First-principles data

Q: What does r2SCAN+D3(BJ) give for 1T-TaS2 in P-3m1, #164 (ε_biax = +1.2% in the (0001) plane)?
A: The length of lattice vector a is 3.403 Å, the cell length c is 5.894 Å, the calculated density is 6.884 g/cm3, the avg. NN distance rNN is 2.472 Å, the shortest center-to-vertex distance in the S coordination polyhedron is 2.472 Å and the first-shell S bond distance (max.) is 2.472 Å.
In the lab, unstrained TaS2 (1T, P-3m1) shows a = 3.365, c = 5.897 Å (subcell of a superstructure). In the lab, unstrained TaS2 (1s, P-3m1) shows a density of 7.1 g/cm³ (pycnometry).

Q: What does DFT-r2SCAN give for rhombohedral Bi in R-3m, #166 (+1.5% uniaxial strain parallel to [1-100])?
A: The length of lattice vector a is 4.581 Å, the cell length c is 12.27 Å, the calculated density is 9.432 g/cm3, the avg. NN distance rNN is 3.073 Å, the shortest center-to-vertex distance in the Bi coordination polyhedron is 3.073 Å and the first-shell Bi bond distance (max.) is 3.628 Å.
Experiment gives unstrained Bi (rhombohedral, R-3m) a density of 9.8 g/cm³ (298 K). Experiment gives unstrained Bi (trigonal, R-3m) a = 4.55, c = 11.86 Å.

Task: estimate the DFT-r2SCAN result for tetragonal ZrNiSi in I4/mmm, #139.
Answer: length of lattice vector a 3.736 Å, cell length c 12.96 Å, calculated density 6.536 g/cm3 and avg. NN distance rNN 2.488 Å

Q: What does DFT-r2SCAN give for tetragonal HfV2Ga4 in I4/mmm, #139?
A: The length of lattice vector a is 6.405 Å, the cell length c is 5.148 Å, the calculated density is 8.795 g/cm3 and the avg. NN distance rNN is 2.569 Å.
Measurements on it find a = 6.432, c = 5.19 Å.

Task: estimate the DFT-r2SCAN result for hexagonal InGaO3 in P63/mmc, #194 (ε_biax = +1.6% in the (11-20) plane).
Answer: length of lattice vector a 3.356 Å, cell length c 12.27 Å, calculated density 6.558 g/cm3, avg. NN distance rNN 2.002 Å, shortest center-to-vertex distance in the In coordination polyhedron 2.195 Å and first-shell In bond distance (max.) 2.224 Å
In experiments on unstrained InGaO3 (P63/mmc), a = 3.31, c = 12.039 Å (database record of J. Inorg. Nucl. Chem. 30).

Q: What does DFT-r2SCAN give for monoclinic Ba3MoO6 in C2/m, #12?
A: The length of lattice vector a is 10.50 Å, the b is 6.090 Å, the cell length c is 6.315 Å, the calculated density is 5.946 g/cm3, the avg. NN distance rNN is 2.145 Å and the conventional unit cell angle β is 123.4 degrees.

Task: estimate the DFT-r2SCAN result for LiLa2AuO2Te2 in P-4m2 (+0.75% biaxial strain in the (001) plane).
Answer: length of lattice vector a 4.271 Å, cell length c 9.606 Å, calculated density 7.285 g/cm3, avg. NN distance rNN 2.612 Å, shortest center-to-vertex distance in the Te coordination polyhedron 2.803 Å and first-shell Te bond distance (max.) 2.803 Å

Q: What does DFT-HSE06 give for orthorhombic Cs2TlCl3 in Immm, #71 (ε_biax = +1.5% in the (001) plane)?
A: The length of lattice vector a is 4.908 Å, the b is 6.992 Å, the cell length c is 14.37 Å, the calculated density is 3.882 g/cm3, the avg. NN distance rNN is 3.371 Å and the shortest center-to-vertex distance in the Cs coordination polyhedron is 3.439 Å.

Q: What does DFT-r2SCAN give for rhombohedral Ga7P2As2Sb3 in R3m, #160?
A: The length of lattice vector a is 4.109 Å, the cell length c is 70.56 Å, the calculated density is 5.144 g/cm3 and the avg. NN distance rNN is 2.464 Å.

Task: estimate the rVV10 result for triclinic AuGaTe2 in P1, #1.
Answer: length of lattice vector a 4.500 Å, b 4.517 Å, cell length c 5.745 Å, calculated density 7.445 g/cm3 and avg. NN distance rNN 2.602 Å

Task: estimate the DFT-r2SCAN result for cubic MgAuSb in F-43m, #216.
Answer: length of lattice vector a 6.472 Å, calculated density 8.404 g/cm3, avg. NN distance rNN 2.803 Å and mean bond length at the Au site for 8-fold coordination 2.803 Å

Task: estimate the DFT-r2SCAN result for tetragonal LiHg2BSe4 in I-4, #82 (ε_biax = +1.5% in the (001) plane).
Answer: length of lattice vector a 5.816 Å, cell length c 11.04 Å, calculated density 6.537 g/cm3, avg. NN distance rNN 2.290 Å, shortest center-to-vertex distance in the Li coordination polyhedron 2.501 Å and first-shell Li bond distance (max.) 2.501 Å

Q: What does DFT-r2SCAN give for tetragonal CaZr2Ir2 in I4/mmm, #139 (ε_biax = -1.5% in the (001) plane)?
A: The length of lattice vector a is 4.442 Å, the cell length c is 11.20 Å, the calculated density is 9.127 g/cm3, the avg. NN distance rNN is 2.782 Å, the shortest center-to-vertex distance in the Ca coordination polyhedron is 3.394 Å and the first-shell Ca bond distance (max.) is 3.573 Å.

Q: What does DFT-r2SCAN give for TiNbAlC in P-6m2?
A: The length of lattice vector a is 3.067 Å, the cell length c is 13.89 Å, the calculated density is 5.274 g/cm3, the avg. NN distance rNN is 2.316 Å and the minimum distance from Al to any other atom is 2.871 Å.

Task: estimate the DFT-PBEsol result for orthorhombic SrCu2O3 in Cmmm, #65.
Answer: length of lattice vector a 3.911 Å, b 11.42 Å, cell length c 3.494 Å, calculated density 5.590 g/cm3, avg. NN distance rNN 2.006 Å and first-shell Cu bond distance (max.) 1.956 Å
In experiments on it, a = 3.93 Å (290 K, powder X-ray diffraction, on the paper's own axes).

Q: What does DFT-r2SCAN give for CsIrS2 in P-3m1?
A: The length of lattice vector a is 3.734 Å, the cell length c is 7.548 Å, the calculated density is 7.093 g/cm3 and the avg. NN distance rNN is 2.675 Å.